Cs2HgSn3S8 (P212121): calculated and measured properties

Volume: calculated: r2SCAN 32.1 Å³/atom; PBE 34.86 Å³/atom; SCAN 31.51 Å³/atom; rev-vdW-DF2 30.26 Å³/atom; HSEsol 30.94 Å³/atom; PBEsol 30.35 Å³/atom; revPBE+D3 29.76 Å³/atom; r²SCAN0 31.97 Å³/atom; HSE06+D3 28.98 Å³/atom; BEEF-vdW 34.58 Å³/atom; r²SCAN+D3 30.42 Å³/atom; HSE06 34.06 Å³/atom; LDA 27.75 Å³/atom; PBE0 33.95 Å³/atom | lab: 30.25 Å³/atom (293 K, diffraction)
Density: calculated: r²SCAN+rVV10 4.25 g/cm³ | lab: 4.231 g/cm³ (orthorhombic, calculated from X-ray cell)
Band gap: calculated: HSE06, on the r²SCAN+rVV10 structure 2.60 eV; optB86b-vdW 1.47 eV; PBE 1.79 eV; HSE06 2.60 eV; LDA 1.29 eV; r2SCAN 2.15 eV; SCAN 2.08 eV; MS2 2.14 eV; r²SCAN0 3.80 eV; mBJ, on the r²SCAN+rVV10 structure 2.50 eV; r²SCAN+D3 2.07 eV; PBE0 3.62 eV; DD-RSH-CAM with spin-orbit coupling, on the r²SCAN+rVV10 structure 3.36 eV; PBE0, on the r²SCAN+rVV10 structure 3.29 eV | lab: 2.72 eV (orthorhombic)